r²SCAN+U predicts that rhombohedral Ba$_2$MnB$_6$O$_{12}$ (R$\bar{3}$) has a volume of 11.8 Å³ per atom. In experiments on it, the volume is 11.78 Å³/atom (diffraction). r²SCAN with HSE06 band edges gives an O self-interstitial (O$_{\mathrm{i}}$) in monoclinic Cu$_3$POSe$_3$ (Cm) (in the growth that favours it most) (remark: further charges may be stable) a formation energy with Fermi level in mid gap of 1.60 eV. r²SCAN with HSE06 band edges predicts that a P vacancy (VP) in hexagonal Ba$_3$(BO$_3$)P (P6$_3$/mmc) (remark: further charges may be stable) has a unpaired electrons (charge +2) of 1 and a unpaired electrons (charge +1) of 0.00. r²SCAN+rVV10 predicts that a disordered solid solution of Ga$_{0.733}$Mn$_{0.267}$Sb (F$\bar{4}$3m) has a mean nearest neighbour distances (Ga–Sb) of 2.64 Å and a mean nearest neighbour distances (Mn–Sb) of 2.67 Å.